Computed values

Crystal & Space group & Case & Method & Remark & Theoretical VBM–CBM gap [eV] & measured \\
\hline
rhombohedral Bi2S3 (bismuth sulfide) & R-3m & isolated sheet, 1-layer & HSE06@PBE & - & 1.7 & bulk Bi2S3 (Pnma): band gap = 1.3 eV (298 K) \\
1T-platinum diselenide & P-3m1 & isolated sheet, 2 monolayers & LDA & - & 0.2 & PtSe2 (1T monolayer, P-3m1): band gap = 2.0 eV (monolayer, film, 77 K, scanning tunnelling spectroscopy) \\
Si4H & - & isolated sheet, F substitution at the outermost H sites & HSE06@PBE & - & 1.5 & - \\
monoclinic ordered GeS0.5Te0.5 & Cm & (0 1 0) slab, 8.1 Å thin film & HSE06@PBE & - & 1.5 & - \\
orthorhombic W2Ag & Fmmm & (0 0 1) slab, 13.9 Å thin film & r²SCAN & - & 0.0 & - \\
trigonal In2NP & P3m1 & (11-20) slab, 3.8 Å thin film & PBEsol+D3(BJ) & - & 1.8 & - \\
2H-tungsten ditelluride & - & isolated sheet, 2 monolayers & HSEsol & - & 1.4 & WTe2 (1T'): band gap = 0.06 eV (monolayer, film, epitaxial, approximate, spin-orbit gap, STS and ARPES) \\
rocksalt zinc oxide & - & - & HSE06@PBE & - & 2.8 & ZnO (adamantine, P63mc): band gap = 3.3 eV (300 K) \\
cubic ordered In0.75Ga0.25Sb & P-43m & - & PBEsol+D3(BJ)+SOC & - & 0.0 & - \\
Bi2Sb2Se3Te3 & Cm & sheet, 1 layer & vdW-DF-C09 & - & 0.9 & - \\
Rb2S & Pnma & - & PBE0@PBE & - & 3.8 & - \\
rhombohedral BiSbSTe2 & R3m & - & PBE+D3(BJ) & - & 0.2 & - \\
orthorhombic FeTeS & Pmn2_1 & - & HSE & - & 1.4 & - \\
ilmenite-type MgSnO3 & R-3 & - & HSE06@PBE & - & 4.4 & MgSnO3 (phase not stated): optical gap = 3.38 eV (film, direct allowed, spray-deposited from 1:1 Mg:Sn solution, annealed at 500 C, Tauc plot) \\
monoclinic Bi4Sb2Te9 & C2/m & - & LDA & doubtful: the gap is so narrow that the bands may be crossed or inverted & 0.1 & - \\
MgSiN2 & P3m1 & - & HSE06@PBE & - & 3.0 & MgSiN2 (wurtzite-type superstructure, orthorhombic, Pna21): band gap = 5.6 eV (powder, X-ray absorption and emission spectroscopy) \\
diamond cubic silicon & Fd-3m & - & r²SCAN & - & 0.8 & band gap = 1.1 eV (bulk) \\
orthorhombic HfTiZr2Nb2N6 & Amm2 & - & rSCAN & - & 0.0 & - \\
WSSe & Cm & sheet, 2 layers & HSE06@PBE & - & 1.8 & WSSe (P3m1): optical gap = 1.9 eV (film, 1 layer, 0 K, photoluminescence) \\
YGa2N3 & Cmc21 & - & GGA-PBE & - & 2.6 & - \\
4H-tin diselenide & - & - & r²SCAN+D3(BJ) & - & 0.4 & SnSe2 (P-3m1): band gap = 1.02 eV \\
monoclinic In4Te2SeS & Pm & isolated sheet, 2 monolayers & vdW-DF & - & 0.8 & - \\
BN (boron nitride) & - & film, in (110) orientation,, t ≈ 9 Å, outermost B atoms replaced with Al & GGA-PBE & - & 0.2 & - \\
monoclinic Mo2VS4Se2 & Cm & - & PBE+D3(BJ) & - & 0.0 & - \\
CdPSe3 & R-3 & - & HSE06@PBE & - & 2.0 & band gap = 2.29 eV \\
CrNbSe4 & P2/m & sheet, 2 layers & GGA-PBE & - & 0.0 & - \\
Ti2Te2P & - & isolated sheet & r²SCAN & - & 0.0 & - \\
SnSiO4 & I41md & - & GGA-PBEsol & - & 2.4 & - \\
alpha-quartz silica & P3_221 & (0001) slab, 5.5 Å thin film & GLLB-SC & - & 7.4 & bulk SiO2 (quartz, P3121): band gap = 9.0 eV (approximate) \\
MoIr & P-6m2 & (11-20) surface, 6.8 Å film & LDA & - & 0.0 & bulk MoIr (Pmma): band gap = 0 eV (a metal, no gap) \\
rhombohedral K4ZnP2 & R-3m & - & r²SCAN & - & 1.3 & - \\
tetragonal BaNiS2 & P4/nmm & (1 0 0) slab, 6.5 Å thin film & GGA-PBEsol & - & 0.0 & - \\